Simulation summary

Compound & Space group & Case & Functional & ΔHf [eV atom⁻¹] & experiment \\
\hline
Ra5Pb2Te4 & R-3m & - & optB86b-vdW & -1.33 & - \\
BaMn2O3 & Fdd2 & - & r²SCAN & -2.10 & - \\
CsZr2F9 & I4/mcm & - & r²SCAN+rVV10 & -3.92 & - \\
AuCrF7 & P-1 & - & r²SCAN+U+rVV10 & -1.94 & - \\
BaGdTe2 & P63/mmc & - & r²SCAN & -1.75 & - \\
NiTiSiO5 & C2/m & - & r²SCAN+U & -2.53 & - \\
ScHfC2N5 & P-1 & - & HSE06+D3 & -0.92 & - \\
Al4Si4C7 & R-3m & - & r²SCAN & -0.19 & - \\
LaYH4 & P4/nmm & - & r²SCAN & -0.75 & - \\
SrLaCrTcO6 & P21 & - & r²SCAN+U & -2.84 & - \\
Lu2MoO5 & C2/m & - & r²SCAN & -3.18 & - \\
BiCu2InTe4 & Pnma & - & r²SCAN+rVV10 & -0.23 & - \\
LaTiAs2 & R-3m & - & r²SCAN+rVV10 & -1.34 & - \\
NaRh2NbO6 & Pnma & - & r²SCAN & -1.79 & - \\
Mg2Ga2O3 & C2/m & - & r²SCAN & -2.15 & - \\
GeS2 & Fd-3m & - & r²SCAN+rVV10 & -0.27 & GeS2 (P21/c): formation enthalpy = -125 kJ/mol (at 298 K, by fluorine bomb calorimetry) \\
Tm2FeC4 & Ibam & - & r²SCAN & -0.40 & - \\
NaZnBi6 & R3m & - & r²SCAN+rVV10 & -0.07 & - \\
MgNb2O6 & Pbcn & - & r²SCAN & -2.99 & formation enthalpy = -2576 kJ/mol (powder, DSC heat of reaction of MgO with Nb2O5) \\
HfCo3B2 & P6/mmm & - & r²SCAN & -0.49 & - \\
Li2FeP4O12 & Pmna & - & HSE & -2.29 & - \\
Mg2Sc2Te5 & C2/m & - & r²SCAN+rVV10 & -1.23 & - \\
TiO & Pm-3m & spin polarization neglected & r²SCAN+U & -2.46 & TiO (cubic, Fm-3m): formation enthalpy = -519.7 kJ/mol (298 K) \\
Bi2SnS5 & P21/m & - & r²SCAN & -0.43 & - \\
Ta2Zn4N & P3 & - & r²SCAN & -0.40 & - \\
V3Mn2Si3 & P63/mcm & - & r²SCAN & -0.48 & - \\
ScWP2 & P1 & no spin & r²SCAN+rVV10 & -0.99 & - \\
PtGeO3 & Pmma & - & r²SCAN & -1.10 & - \\
NiMo2O6 & Pbcn & - & r²SCAN+U & -1.82 & - \\
NiHf2O6 & P212121 & - & r²SCAN+U & -2.75 & - \\
Co2NbMoS6 & P3m1 & - & r²SCAN+rVV10 & -0.85 & - \\
Mn2Cu & I4/mmm & - & r²SCAN & -0.12 & - \\